DFT results

- 2H-tin disulfide: LAK theoretical bandgap 1.90 eV; vs lab value: band gap 2.17 eV
- SnGeO₄ (Cmmm), +1.5% shear strain between [010] and [001]: GW (G0W0@PBE) theoretical bandgap 2.09 eV
- TiSn3S8 (R-3m), +2% uniaxial strain along [11-20]: PBEsol theoretical bandgap 0.40 eV
- HfTi₂GeO₈ (Pm): HSE06 theoretical bandgap 4.95 eV
- beta-silver telluride (P2₁/c): SCAN theoretical bandgap 0.00 eV; vs lab value: band gap 0.06 eV
- In₄AsPN₂ (P4̄2m): PBEsol theoretical bandgap 0.00 eV
- WMoO₄ (P6̄m2), +1% biaxial strain in the (0001) plane: mBJ theoretical bandgap 0.32 eV
- titanium orthosilicate (Cmmm), -0.75% biaxial strain in the (001) plane: HSEsol theoretical bandgap 2.60 eV
- TiWO₅ (Pm), at 5 GPa: r2SCAN0 theoretical bandgap 3.39 eV
- α-quartz SiO2 (P3221), +2.25% uniaxial strain along [0001]: HSE06@PBE theoretical bandgap 7.61 eV; vs lab value: unstrained SiO2 (quartz, P3121): band gap 9.0 eV (approximate)
- strontium aluminum niobate (P4/mmm), -1.6% biaxial strain in the (001) plane: PBE0@PBE theoretical bandgap 3.17 eV
- sodium yttrium fluoride (R3̄m), at 7.5 GPa: GW (G0W0@PBEsol) theoretical bandgap 10.82 eV
- CdPbSSe (R3m): PBE theoretical bandgap 0.68 eV
- Ni₄GeSn (P6̄m2), at 5 GPa: PBEsol theoretical bandgap 0.00 eV
- GeBiSb₃Te₇ (P3m1): PBE theoretical bandgap 0.19 eV
- barium disulfide (C2/c): B3LYP theoretical bandgap 3.06 eV; vs lab value: BaS2 (C2/c): band gap 2.72 eV (nanostructure, diffuse reflectance)